Computed values

| crystal | space group | case | theory | volume [Å³/atom] | experiment |
|---|---|---|---|---|---|
| monoclinic GeLi$_2$MgS$_2$Se$_2$ | C2 | - | r2SCAN+SOC | 22.6 | - |
| orthorhombic AgAuBaTe$_2$ | Cmme | - | PET-OMAD-S (machine-learned potential) | 28.8 | - |
| L12 MgPt$_3$ | - | - | HISS | 14.9 | MgPt3 (P4/mmm): volume 14.00 Å³/atom (diffraction) |
| monoclinic ordered GaP$_{0.5}$As$_{0.5}$ | Cm | - | r2SCAN+rVV10 | 21.2 | - |
| monoclinic ordered Ga$_{0.6}$In$_{0.4}$As$_{0.8}$Sb$_{0.2}$ | Cm | - | optPBE-vdW | 27.6 | - |
| monoclinic ordered In$_{0.5}$Ga$_{0.25}$Al$_{0.25}$P$_{0.75}$Sb$_{0.25}$ | Cm | - | HSE06 | 25.0 | - |
| tetragonal ordered Zn$_{0.5}$Cd$_{0.5}$Te | P-4m2 | m/n superlattice, m = 1, n = 1 | bond-order (force field) | 30.6 | - |
| monoclinic Ni$_5$Si | C2/m | - | PBEsol | 10.4 | - |